Calculated properties

GW (G0W0@PBE) gives wurtzite aluminium arsenide [P6_3mc, no. 186] a theoretical bandgap energy of 2.41 eV. Experiment gives AlAs (F-43m) a band gap of 2.2 eV (298 K). PET-OMat-S (machine-learned potential) gives Cu3Au-type AuAg3 a volume per atom of 17.8 Å3/atom. LDA (VWN) gives intermetallic Fe2CoNi [P2/m, no. 10] (uniaxially strained by +2% along [010]) a density of states within about 0.2 eV of the Fermi energy of 1.057 states/eV per atom, an average Fermi velocity of 2.552 10⁵ m/s, a spin polarization around the Fermi energy of -55.42 % and a maximum local spin moment of 2.462 μ_B. HSE06 hybrid DFT gives ordered Sn0.5Ge0.5O [P4/nmm, no. 129] a theoretical bandgap energy of 1.66 eV. GGA-PBE gives KAuS5 [Ibam] (+2.4% shear strain between [010] and [001]) a strain energy Es of 0.194 meV per atom and a shear stress of 0.094 GPa. GGA-PBEsol predicts that the scandium indium gallium oxide Sc2InGaO6 [R3, no. 146] (uniaxially strained by -2.4% along [11-20]) has a strain energy Es of 4.449 meV per atom and a uniaxial tensile stress (negative in compression) of -4.906 GPa. r2SCAN meta-GGA predicts that TiSiC2 [P3m1] has a theoretical bandgap energy of 1.42 eV. GW (G0W0@PBE) gives vacancy-ordered double perovskite cesium hexachlorotellurate(IV) a theoretical bandgap energy of 4.22 eV. In experiments on it, the optical gap is 3.15 eV (powder, 300 K, UV-vis absorption). PET-OMat-S+D3(BJ) (machine-learned potential) predicts that Hg4SSeTe2 [Pm, no. 6] has a volume per atom of 31.4 Å3/atom. GGA-PBEsol gives GeSc2Se2Te2 [Imm2] (remark: doubtful: the result may have an error that comes from the set-up or the analysis) a mean first-shell distance ⟨R⟩ for the Sc site of 2.782 Å. r2SCAN meta-GGA predicts that intermetallic Mg10TlIn [C2, no. 5] (-2.4% isotropic strain within the (001) plane) (remark: doubtful) has a strain energy Es of 6.272 meV per atom. DFT-LDA predicts that L1₁-ordered PtCu (+1% isotropic strain within the (0001) plane) (remark: doubtful) has a density of states within about 0.2 eV of the Fermi energy of 0.426 states/eV per atom. GGA-PBEsol gives Ba2PbSnO6 [Fm-3m] an E_f of -2.06 eV per atom. GGA-PBE gives Na2TaNbO6 [P4/m] (remark: doubtful) a directional harmonic mean hole mass ⟨1/mh*⟩⁻¹ of 1.651 m_0. GGA-PBE gives the lead mercury telluride PbHgTe2 [R-3m, no. 166] an elastic Debye temperature θD of 122.8 K. GGA-PBE gives Pb2HgSTe2 [P3m1, no. 156] a theoretical lowest direct band-gap energy E_dir of 0.660 eV.